MACE-MPA-0 (machine-learned potential) run on P2O2S [#139] finished: V/N = 13.0 Å³/atom
PBE run on Sn2Ge3Si3 [Cm], +0.8% uniaxial strain along [001] finished: total energy per atom referenced to zero strain = 0.464 meV/atom, uniaxial stress σ (positive in tension) = 0.727 GPa
r2SCAN run on Pb3VO4F [#140] finished: net magnetic moment μ = 0.00 μ_B/atom
LDA run on SbBN2 [#38] finished: calculated lowest direct band-gap energy E_dir = 1.595 eV
Buckingham (force field) run on TiO2 [#227], biaxially strained by -1.5% in the (110) plane finished: total energy per atom referenced to zero strain = 2.404 meV/atom, avg. in-plane stress (+ = tension) = -0.981 GPa
PBE run on CoNi2WO6 [R3] finished: E_form = -1.20 eV per atom
PBEsol run on ScAl3O6 [#146], uniaxial [0001] strain of +2.4% finished: lowest zone-center optical phonon frequency (negative if imaginary) = 235.2 1/cm
PBE run on RbNiP3O9 [#146], same cell size and shape as KNiP3O9 finished: mean nearest-neighbour (NN) spacing = 1.661 Å, average Rb-site bond length (9 nearest neighbors) = 2.959 Å
PET-MAD-S 1.6 (machine-learned potential) run on GaAlAs2 [P3m1] finished: bulk elastic modulus = 67 GPa
r2SCAN run on h-BN [#194] finished: calculated lowest direct band-gap energy E_dir = 4.157 eV; vs experimental value: BN (hexagonal (layered), P63/mmc): smallest direct gap = 6.42 eV (film, 300 K, photocurrent excitation spectroscopy)
PBE run on FeRhNi2 [Pmm2] finished: E_form = -0.07 eV per atom
r2SCAN run on CoAg [#194] finished: density of states within about 0.2 eV of the Fermi energy = 0.480 states/eV per atom, average vF = 5.843 10⁵ m/s, spin polarisation in the vicinity of the Fermi level = -44.81 %, maximum local spin moment = 2.018 μB
RPBE run on Ge [C2/m] (remark: doubtful: it includes the strain energy of another functional's geometry) finished: ΔE vs. the cubic diamond phase = 355.4 meV/atom
MACE-MPA-0 (machine-learned potential) run on MgSnZn4O6 [P3m1] (remark: without LO-TO splitting) finished: highest Γ-point phonon frequency = 554 1/cm
PBE run on w-InN finished: GH = 52.41 GPa, E_VRH = 137.4 GPa, elastic stiffness c11 = 198.5 GPa, elastic stiffness c12 = 93.29 GPa, elastic stiffness c13 = 75.78 GPa, elastic stiffness c33 = 204.9 GPa; vs experimental value: C12 = 104 GPa (wurtzite, 300 K); InN (P63mc): C11 = 225 GPa (film, grazing-incidence inelastic x-ray scattering), C13 = 108 GPa (film, grazing-incidence inelastic x-ray scattering), C33 = 265 GPa (film, grazing-incidence inelastic x-ray scattering)
PBE+U run on Rb5Fe2MnO6 [I-42d] finished: maximum local spin moment = 4.330 μB
r2SCAN+D3(BJ) run on α-CsPbCl3 finished: harmonic mean of the directional hole effective masses = 0.200 m0, GH = 10.95 GPa, E_VRH = 28.85 GPa, elastic stiffness c11 = 62.03 GPa, elastic stiffness c12 = 8.41 GPa; vs experimental value: shear modulus = 5.67 GPa (cubic perovskite, 323 K, Hill average of single-crystal constants, pulse ultrasonic elastic constants)
r2SCAN run on ThGa2 [#191], biaxially strained by +1.5% in the (0001) plane finished: calculated band-gap energy = 0.00 eV; vs experimental value: unstrained ThGa2 (Cc type, tetragonal, I41/amd): band gap = 0 eV (a metal, no gap)
MACE-MPA-0 (machine-learned potential) run on ScY2AlO6 [#8] finished: bulk elastic modulus = 85 GPa
MS2 run on ordered Si0.5Ge0.5 [#194] (remark: doubtful: it includes the strain energy of another functional's geometry) finished: energy relative to the R-3m phase = 439.9 meV/atom
rigid-ion Morse (force field) run on Ba2SrTi3O9 [#65], biaxially strained by -1% in the (001) plane finished: total energy per atom referenced to zero strain = 1.805 meV/atom, avg. in-plane stress (+ = tension) = -2.341 GPa
LDA run on ThCd2 [#191] (remark: doubtful) finished: density of states within about 0.2 eV of the Fermi energy = 0.823 states/eV per atom, average vF = 4.445 10⁵ m/s
MACE-MPA-0 (machine-learned potential) run on ordered In0.5Al0.5 [#221], same cell size and shape as InSn (remark: without LO-TO splitting) finished: highest Γ-point phonon frequency = 100 1/cm
PBE+U run on CsCoTe2O8 [#12] finished: calculated k-mesh bandgap (can be wider than the actual bandgap, values under 0.1 eV given as 0) = 1.40 eV
SevenNet-0+D3(BJ) (machine-learned potential) run on GeSi2N4 [#6], uniaxial [001] strain of -2% finished: total energy per atom referenced to zero strain = 3.461 meV/atom, uniaxial stress σ (positive in tension) = -4.970 GPa
PBE run on TiVO4 [#113], biaxially strained by +0.5% in the (001) plane finished: V/N = 10.4 Å³/atom
r2SCAN run on Sc3RuC4 [Immm] finished: density of states within about 0.2 eV of the Fermi energy = 0.329 states/eV per atom
vdW-DF-cx run on WMoP2Br2 [P-6m2], at 0.5 GPa finished: V/N = 18.2 Å³/atom
r2SCAN run on SrFe2HfO6 [#146], biaxially strained by +3% in the (0001) plane (remark: doubtful) finished: harmonic mean of the directional hole effective masses = 3.285 m0, total energy per atom referenced to zero strain = 21.58 meV/atom
PBEsol run on MoSSe, sheet, in-plane uniaxial ε = -1.5%, ⊥ shortest lattice translation finished: mean nearest-neighbour (NN) spacing = 2.424 Å, thickness between the outermost atoms = 3.238 Å, shortest center-to-vertex distance in the Mo coordination polyhedron = 2.385 Å, longest Mo–X distance (X = first-shell neighbor) = 2.512 Å, resulting in-plane strain in the transverse direction = 0.350 %
GW (G0W0 from PBE) run on RuAsP [#31], uniaxial [001] strain of -2.25% finished: calculated band-gap energy = 0.87 eV; vs experimental value: unstrained RuAsP (phase not stated): optical gap = 0.8 eV (298 K, approximate, sintered powder, diffuse reflectance)
r2SCAN run on In4GaBSb6 [#8] finished: density = 5.671 g/cm3, mean nearest-neighbour (NN) spacing = 2.635 Å, unit cell dimension a = 19.59 Å, unit cell dimension b = 4.416 Å, cell length c = 8.828 Å, angle β between the conventional lattice vectors a and c = 103.1 deg